Computed values

PBE0@PBE predicts that LiAgCl2(11-20) (R-3m, no. 166) (3.7-Å-thick slab) has a calculated E_gap of 6.13 eV. LDA gives a (110)-oriented slab of CdTe (cadmium(II) telluride) (approximately 9 Å thick, with Se on the outermost Te sites) a calculated smallest direct gap of 1.271 eV. LDA predicts that InAlSb2(11-20) (R3m, no. 160) (6.7-Å-thick slab) has a surface energy per unit area of 0.62 J/m². PBEsol predicts that L10 CoPt (P4/mmm) has a volume per atom of 12.9 Å^3/atom. As measured, CoPt (P4/mmm) has a volume of 13.34 Å³/atom (diffraction). PBE gives gallium substituting for calcium (GaCa) in Ca4ZnO5 (I4/m, no. 87) (25% Ga doping) a calculated widest DOS gap near the Fermi level E_F of 1.131 eV and a calculated energy separation between the highest filled and lowest empty states of 0.000 eV. PBEsol gives Ga2Al3As5(11-20) (R3m, no. 160) (4.1-Å-thick slab) an ionization energy of 5.40 eV. LDA gives NbMoS2Se2 (P-6m2, no. 187) (remark: doubtful) a density of states N(E) averaged over approximately E_F ± 0.4 eV of 0.418 states/eV per atom. PBEsol gives a neutral aluminum-on-gallium antisite defect (AlGa) in Ga4AlAs5 (I-4, no. 82) (30-atom cell, chemical potentials of the pure elements) an E_form of -0.23 eV. LDA gives Al substituting for Ge (site 2 of 2) in SnGe2N4 (Cc) (1 in 8) a total magnetic moment per cell of 0.999 μ_B and a highest spin moment of any atom of 0.116 μ_B. PBEsol gives the (110) surface of Heusler VMn2Al (Fm-3m) (10.1 Å film) (remark: doubtful) a WF of 4.88 eV. PBEsol gives barium substituting for potassium (BaK) in K2PdCl4 (potassium chloropalladite) (P4/mmm, no. 123) ((001)-oriented, in-plane biaxial strain of +0.75%, 1 of 8 sites doped) (remark: doubtful: the moment doesn't fit the electron count, so bands are partly filled on this k-mesh) a total magnetic moment per cell of 0.510 μ_B and a highest spin moment of any atom of 0.071 μ_B. rev-vdW-DF2 gives GeBiSbTe4 (R3m, no. 160) a ΔH_f of -0.14 eV per atom. PBE+D3(BJ) predicts that MoCrO5S (Pm, no. 6) has a minimum optical phonon frequency ω_min at the Γ point (imaginary modes negative) of 41.10 1/cm. vdW-DF-cx predicts that Zn substituting for Mg in MgSiN2 (R-3m) (1 in 7) (remark: doubtful: it includes the strain energy of another functional's geometry) has a substitution energy of 1.89 eV. PET-OMat-S (machine-learned potential) predicts that Ni5Ag2 (C2/m) has a minimum optical phonon frequency ω_min at the Γ point (imaginary modes negative) of 83.57 1/cm. PW91 predicts that 4H diamond (carbon) (P63/mmc, no. 194) has a calculated E_gap of 4.58 eV. As measured, C (diamond, Fd-3m) has a band gap of 5.4 eV (0 K).